{"formula": "HfO3Zn", "sg": "R32", "xc": "HSE06", "computed min. direct gap [eV]": 5.400}
{"formula": "GeN4Si2", "sg": "P2_1/m", "xc": "LDA", "lattice parameter a [Å]": 7.701, "lattice parameter b [Å]": 2.950, "c-axis length [Å]": 7.732, "mass density [g/cc]": 4.021, "average nearest-neighbor distance [Å]": 1.740, "lattice parameter β (conventional cell) [deg]": 119.6}
{"formula": "ordered NbSe0.5Te1.5", "case": "2D slab, +1.6% uniaxial strain along the shortest lattice vector, other dimensions fixed", "xc": "PW91", "computed E_gap [eV]": 0.0}
{"formula": "Cl2Co", "case": "2D slab, biaxial in-plane strain ε = +2.4%", "xc": "PBE", "remark": "without LO-TO splitting", "highest optical phonon frequency at Γ [cm-1]": 229}
{"formula": "zinc-blende GaP", "sg": "F-43m", "case": "at 4 GPa", "xc": "PBE+D3(BJ)", "cell volume per atom [Å^3/atom]": 19, "experiment": "GaP (F-43m) at ambient pressure: volume = 20.24 Å³/atom (diffraction)"}
{"formula": "PtS4Sn", "case": "2D slab, constrained to the SnPtSe4 lattice", "xc": "HSE06", "E_vac − E_CBM [eV]": 4.7}
{"formula": "ordered Hf0.4Ti0.6N", "sg": "C2/m", "xc": "rSCAN", "computed E_gap [eV]": 0.0}
{"formula": "ordered W0.75Mo0.25Se1.25Te0.75", "sg": "P3m1", "case": "(0001) biaxial strain, ε∥ = -1.5%, ε⊥ = 0", "xc": "PBE", "computed min. direct gap [eV]": 0.347}
{"formula": "beta-NOTa", "case": "uniaxial [001] strain of -3.6%", "xc": "r2SCAN", "cell volume per atom [Å^3/atom]": 11, "experiment": "unstrained NOTa (P21/c): volume = 10.76 Å³/atom (diffraction)"}
{"formula": "S5Sn4Zn", "sg": "I4/mmm", "xc": "r2SCAN", "cell volume per atom [Å^3/atom]": 25}
{"formula": "Ge5Si5Ta2W3", "sg": "Cm", "case": "uniaxial [010] strain of -3.6%", "xc": "PBEsol", "electronic density of states near the Fermi level (within about 0.4 eV) [states/eV per atom]": 0.263, "E_strain [meV per atom]": 26.55, "σ_uniaxial (tensile > 0) [GPa]": -16.65}
{"formula": "fcc Ni", "xc": "r2SCAN", "cell volume per atom [Å^3/atom]": 11, "experiment": "volume = 10.94 Å³/atom (diffraction)"}
{"formula": "Eu2CdZn", "sg": "P4/mmm", "xc": "r2SCAN", "net spin moment [Bohr magnetons per atom]": 3.5}
{"formula": "CaClF", "sg": "P4/nmm", "case": "biaxially strained by -1.5% in the (001) plane", "xc": "PBE", "computed min. direct gap [eV]": 5.636}
{"formula": "Pd2Si", "sg": "P-62m", "case": "under an applied pressure of 7.5 GPa", "xc": "PBEsol", "remark": "without LO-TO splitting", "highest optical phonon frequency at Γ [cm-1]": 393}
{"formula": "AlGa6Sb7", "sg": "Imm2", "case": "under an applied pressure of 3 GPa", "xc": "PBEsol", "cell volume per atom [Å^3/atom]": 27}
{"formula": "GaInO6Zn3", "sg": "R3m", "case": "(0001) biaxial strain, ε∥ = +3.6%, ε⊥ = 0", "xc": "PBEsol", "average nearest-neighbor distance [Å]": 2.010, "min. In–1NN distance [Å]": 2.239, "longest center-to-vertex distance in the In coordination polyhedron [Å]": 2.244}
{"formula": "O2PbZn", "sg": "P4mm", "xc": "LDA", "remark": "doubtful", "directionally averaged hole effective mass (harmonic mean) [m0]": 0.841}
{"formula": "CdBr2", "case": "sheet", "xc": "PBEsol", "average in-plane Young's modulus of the sheet [N/m]": 25.20}
{"formula": "MgAg2GeTe4", "sg": "I-4", "xc": "HSE06@PBE", "remark": "doubtful: the step to a band edge, which was taken from another method's bands, may not hold here", "computed min. direct gap [eV]": 0.977}
{"formula": "CsCl-type LaAg", "sg": "Pm-3m", "xc": "r2SCAN", "mass density [g/cc]": 7.382, "average nearest-neighbor distance [Å]": 3.304, "lattice parameter a [Å]": 3.815, "avg. NN distance at the La site (8 neighbors) [Å]": 3.304, "experiment": "a = 3.792 Å (1.8 K, neutron diffraction)"}
{"formula": "CoCu2", "sg": "I4/mmm", "case": "biaxially strained by +2% in the (110) plane", "xc": "PBE", "electronic density of states near the Fermi level (within about 0.2 eV) [states/eV per atom]": 0.776, "average electron speed at the Fermi level [10⁵ m/s]": 3.698, "spin polarization around the Fermi energy [%]": -61.57, "maximum atom-resolved spin moment [Bohr magnetons]": 1.693}
{"formula": "Ag2AlMg", "sg": "Fm-3m", "xc": "PBEsol", "electronic density of states near the Fermi level (within about 0.2 eV) [states/eV per atom]": 0.207, "average electron speed at the Fermi level [10⁵ m/s]": 13.13}
{"formula": "Ga4PAs3", "sg": "R3m", "xc": "PET-OMAD-S (machine-learned potential)", "cell volume per atom [Å^3/atom]": 22}
{"formula": "GeN2Zn", "sg": "R3m", "case": "+1.5% [11-20]/[1-100] shear strain", "xc": "SevenNet-l3i5 (machine-learned potential)", "lowest q = 0 optical phonon frequency ν_opt (minus sign if imaginary) [cm-1]": 120.5}
{"formula": "CdI2-type I2Mg", "sg": "P-3m1", "case": "biaxially strained by +0.8% in the (0001) plane", "xc": "rVV10", "cell volume per atom [Å^3/atom]": 35, "experiment": "unstrained I2Mg (P-3m1): volume = 34.18 Å³/atom (150 K, diffraction)"}
{"formula": "CNNbZr", "sg": "P4/mmm", "case": "biaxially strained by +1.2% in the (001) plane", "xc": "PBEsol", "lattice parameter a [Å]": 3.214, "c-axis length [Å]": 4.516, "mass density [g/cc]": 7.481, "average nearest-neighbor distance [Å]": 2.258, "min. N–1NN distance [Å]": 2.258, "longest center-to-vertex distance in the N coordination polyhedron [Å]": 2.273}
{"formula": "AgFeNiPb", "sg": "P4mm", "xc": "PET-OMat-S (machine-learned potential)", "remark": "without LO-TO splitting", "highest optical phonon frequency at Γ [cm-1]": 174}
{"formula": "Hg2STe2Zn", "sg": "P3m1", "xc": "PBE", "cell volume per atom [Å^3/atom]": 31}
{"formula": "FeS6Ta3", "sg": "P6_322", "case": "uniaxial [0001] strain of -1%", "xc": "r2SCAN", "computed E_gap [eV]": 0.0, "experiment": "unstrained FeS6Ta3 (P6322): band gap = 0 eV (metallic, no gap)"}
{"formula": "BNi6Sn2", "sg": "P-62m", "xc": "PBE", "mass density [g/cc]": 8.721, "average nearest-neighbor distance [Å]": 2.282, "lattice parameter a [Å]": 6.541, "c-axis length [Å]": 3.085, "avg. NN distance at the Sn site (9 neighbors) [Å]": 2.631}
{"formula": "O2Si", "sg": "C2", "case": "uniaxial [010] strain of -2%", "xc": "PBEsol", "cell volume per atom [Å^3/atom]": 17, "experiment": "unstrained O2Si (P3221): volume = 12.56 Å³/atom (diffraction)"}